Calculated properties

Calculations on Zr3SnGe4 (P3m1, no. 156) with PBE yield an atomic volume of 27.3 Å3/atom.
Calculations on SI2 (P42/mnm) with LDA yield an atomic volume of 34.9 Å3/atom.
With PET-MAD-S 1.6 (machine-learned potential), we obtain for cubic BiAgCs2Br6 an atomic volume of 36.4 Å3/atom.
Calculations on Ge3Si11 (R3m) (+1% uniaxial strain along [0001]) with PBEsol yield an atomic volume of 20.7 Å3/atom.
Experimentally, Sn2Li7 (Cmmm) has a volume of 17.84 Å³/atom (diffraction). With AM05, we obtain for Sn2Li7 (Cmmm, no. 65) an atomic volume of 17.6 Å3/atom.
In the lab, Ni (Fm-3m) shows a volume of 10.94 Å³/atom (diffraction). With PBEsol, we obtain for Ni an atomic volume of 10.4 Å3/atom.
Calculations on CaHF (F-43m, no. 216) with SevenNet-l3i5 (machine-learned potential) yield an atomic volume of 13.6 Å3/atom.
Calculations on Ta3Nb3Al4 (Amm2) with r2SCAN yield an atomic volume of 16.9 Å3/atom.
With PBE, we obtain for Fe3Mn5Nb4 (Amm2, no. 38) an atomic volume of 13.2 Å3/atom.
Calculations on NiCoFe2 (P2/m, no. 10) with EAM (force field) yield an atomic volume of 11.4 Å3/atom.
With r2SCAN, we obtain for In2Ag2Au (Aea2, no. 41) an atomic volume of 21.4 Å3/atom.
Experimentally, unstrained GaAs (F-43m) has a volume of 22.59 Å³/atom (diffraction). Calculations on GaAs ((110) biaxial strain, ε = +2%) with GFN1-xTB (tight binding) yield an atomic volume of 24.8 Å3/atom.
Experimentally, NbO2 (I41/a) has a volume of 11.71 Å³/atom (diffraction). With r2SCAN, we obtain for rutile NbO2 an atomic volume of 11.8 Å3/atom.
As measured, SiC (F-43m) has a volume of 10.35 Å³/atom (diffraction). With r2SCAN, we obtain for β-SiC an atomic volume of 10.3 Å3/atom.
With LDA, we obtain for YLuAl2O6 (P-3m1) an atomic volume of 11.1 Å3/atom.
When unstrained TiS2 (P-3m1) is measured, the volume is 19.14 Å³/atom (diffraction). With PBE+D3(BJ), we obtain for TiS2 (P-3m1) (+1.5% uniaxial strain along [11-20]) an atomic volume of 18.1 Å3/atom.